Simulation summary

Fr2 O1 (R$\bar{3}$m) by r2SCAN+rVV10 → volume 34.6 Å³ per atom
Au1 Co1 La2 (R$\bar{3}$m) by r2SCAN → volume 26.3 Å³ per atom
C$_{15}$H$_{12}$Br$_{2}$O$_{3}$ (P$\bar{1}$) by r2SCAN+rVV10 → volume 10.7 Å³ per atom
Ag5 Ba1 In1 (I$\bar{4}$m2) by r2SCAN → volume 21.9 Å³ per atom
Cu4 Ni2 Pt3 (C2/m) by r2SCAN → volume 12.7 Å³ per atom
austinite (CaZn(AsO$_{4}$)(OH)) by r2SCAN → volume 11.1 Å³ per atom; vs observed: volume 11.19 Å³/atom (diffraction)
Cs2Zn3GeAs4 (C222) by r2SCAN+rVV10 → volume 25.6 Å³ per atom
Ge1 La1 Ru2 Si1 (I4mm) by r2SCAN → volume 18.3 Å³ per atom
Au4SnGe2 (C2/m) by r2SCAN → volume 20.7 Å³ per atom
CaY3Au4 (R-3m) by r2SCAN → volume 23.1 Å³ per atom
BaPd4Ga4 (I4/m) by r2SCAN → volume 19.6 Å³ per atom
LiScOS (P21/c) by r2SCAN → volume 14.9 Å³ per atom
Li2 Mg1 Te4 Zr1 (P2/m) by r2SCAN+rVV10 → volume 25.8 Å³ per atom
Ti$_{2}$O(AsO$_{4}$)$_{2}$·H$_{2}$O (C2) by r2SCAN → volume 11.5 Å³ per atom
Ba1 K4 P2 S8 (Ibam) by r2SCAN+rVV10 → volume 26.4 Å³ per atom
LaCu2InGe (P4/nmm) by r2SCAN → volume 19.6 Å³ per atom
Al3 Ba3 Si2 (Cmcm) by r2SCAN → volume 29.9 Å³ per atom
Rb3PCl6 (P21/c) by r2SCAN+rVV10 → volume 30.5 Å³ per atom
F12 In1 Mn3 Tl4 (Im$\bar{3}$m) by r2SCAN+U → volume 15.9 Å³ per atom
Pd8SiP2 (C2/m) by r2SCAN → volume 14.4 Å³ per atom
Cr2 Mn1 Na3 Se6 (C2/m) by r2SCAN → volume 21.0 Å³ per atom
Li1 Mg6 O8 Sc1 (P4/mmm) by r2SCAN → volume 9.4 Å³ per atom
Au2 Ba1 P4 (Fddd) by r2SCAN → volume 23.3 Å³ per atom; vs observed: volume 22.54 Å³/atom (293 K, diffraction)
MgNbRu2 (P4/mmm) by r2SCAN → volume 15.4 Å³ per atom